Calculated properties

Crystal, Symmetry, Case, Functional, Remark, Cell volume per atom [Å³/atom], measured
RuAl2, I4/mmm, +0.5% biaxial strain in the (001) plane, optB88-vdW, -, 14, -
MoTiS₃Se, "P3m1, No. 156", -, rev-vdW-DF2, -, 19, -
lead zirconate titanate 50/50, "R3m, No. 160", -, MACE-MPA-0+D3(BJ) (machine-learned potential), -, 14, -
CSi₉, "R3m, No. 160", -, PET-OMat-S (machine-learned potential), -, 18, -
Au₂AgN, "P4/mmm, No. 123", -, GGA-PBE, -, 20, -
NiAu₂Fe, "P4/mmm, No. 123", -, PET-OMat-S (machine-learned potential), not the ground state, 15, -
cubic calcium difluoride, -, uniaxial strain ε = +0.5% along [001], MACE-MPA-0 (machine-learned potential), -, 14, "unstrained CaF2 (Fm-3m): volume = 13.59 Å³/atom (298 K, diffraction)"
ZrHf₂S₆, "P-3m1, No. 164", -, GGA-PBE, -, 20, -